Computed values

Crystal & Space group & System & Method & Result & experiment \\
\hline
thiospinel CuTi2S4 & Fd-3m & - & r2SCAN+rVV10 & V/N 18 A^3/atom & volume = 17.89 Å³/atom (293 K, diffraction) \\
SrSiTeO6 & P-31c & - & r2SCAN meta-GGA & formation enthalpy -2.3 eV/atom & - \\
KNaPtH4 & Pmmm & - & HSE06 hybrid DFT & total magnetic moment per atom 0.0 μB per atom & - \\
Au$_3$Bi$_4$Pr$_3$ & I-43d & - & GGA-PBE & formation enthalpy -0.8 eV/atom & - \\
Mn3O4 & I41/amd & double counting: following, kelvin: 600 & PBEsol+DMFT at 600 K & percentage of magnetic-ion-derived states at the poorer edge of the DMFT gap E$_g$, reported as 0 if E$_g$ is zero or set by a wide band 68 %; DMFT average long-lived local moment per Mn atom 4.2 μ_B & - \\
alpha-tungsten silicide & - & - & r2SCAN meta-GGA & bulk modulus B 235 GPa & bulk modulus = 222 GPa \\
Al$_2$NiSc & Cmcm & - & r2SCAN meta-GGA & V/N 16 A^3/atom & - \\
CPb$_3$Sc$_5$ & P6$_3$/mcm & - & GGA-PBE & largest site-resolved magnetic moment 0.25 μ_B; volume magnetization μ$_{0M}$ 0.00 T; magnitude of the spin polarisation P at the Fermi energy 0.0 %; energy of the lowest non-ferromagnetic order relative to the ferromagnetic state -0.6 meV per magnetic atom & - \\
Br$_4$CsRe & C2/c & - & r2SCAN+rVV10 & V/N 32 A^3/atom & Br4CsRe (Pbca): volume = 34.55 Å³/atom (diffraction) \\
As$_4$ClNaO$_6$ & P6/mmm & - & r2SCAN+rVV10 & V/N 17 A^3/atom & - \\
FeZr$_3$ & C2/m & double counting: fixed, kelvin: 600 & PBEsol+DMFT at 600 K with a fixed double counting, paramagnetic & DMFT gap in the paramagnetic phase 0.0 eV; DFT+DMFT mass enhancement factor 1.1; Sommerfeld coefficient γ per formula unit from DMFT 13.8 mJ/(mol K²); long-time μ$_{loc}$ (DMFT) 0.3 μ_B; equal-time local moment from DMFT 1.80 μ_B & - \\
Be$_2$Cu$_3$Zn & P4/mmm & - & r2SCAN meta-GGA & V/N 11 A^3/atom & - \\
LiNb2B6H2 & Amm2 & no spin & r2SCAN meta-GGA & V/N 9 A^3/atom & - \\
Si$_3$Ta$_3$Ti$_2$ & P6$_3$/mcm & - & r2SCAN meta-GGA & formation enthalpy -0.7 eV/atom & - \\
As$_2$Cr$_2$La$_2$O$_3$ & I4/mmm & - & r2SCAN meta-GGA & formation enthalpy -2.3 eV/atom & - \\
AgAuBr$_6$Cs$_2$ & I4/mmm & - & GGA-PBE & volumetric mass density 4.73 g/cm³; energy above the convex hull of competing phases -15 meV per atom; E$_{coh}$ per atom 2.47 eV/atom & - \\
CuGaPt$_2$ & I4/mmm & - & r2SCAN meta-GGA & formation enthalpy -0.5 eV/atom & - \\
Be11C4N2 & P-4m2 & - & HSE06 hybrid DFT & computed direct band gap 2.36 eV & - \\
TaMnCo2As2 & I-42d & - & GGA-PBE & largest site-resolved magnetic moment 3.48 μ_B; volume magnetization μ$_{0M}$ 0.51 T; magnitude of the spin polarisation P at the Fermi energy 100 %; energy of the lowest non-ferromagnetic order relative to the ferromagnetic state 70 meV per magnetic atom & - \\
F$_2$FeO$_6$S$_2$ & P-1 & - & r2SCAN+U & computed direct band gap 3.36 eV & - \\
Li7N2Br & R-3m & - & r2SCAN+rVV10 & volumetric mass density 2.10 g/cm³; energy above the convex hull of competing phases 4 meV per atom; E$_{coh}$ per atom 2.96 eV/atom & - \\
NiAs-type titanium(II) selenide & - & - & r2SCAN meta-GGA & formation enthalpy -1.2 eV/atom & TiSe (phase not stated): formation enthalpy = -222 kJ/mol (298.15 K, provisional value, uncertainty 42 kJ/mol, phase homogeneity range uncertain, calorimetry) \\
CaCrLaO$_4$ & Cmc2$_1$ & - & r2SCAN+U & largest site-resolved magnetic moment 2.31 μ_B; volume magnetization μ$_{0M}$ 0.00 T; energy of the lowest non-ferromagnetic order relative to the ferromagnetic state -90 meV per magnetic atom & - \\
CuMnCl4 & P21/c & - & r2SCAN+rVV10 & energy above the convex hull of competing phases 20 meV per atom & - \\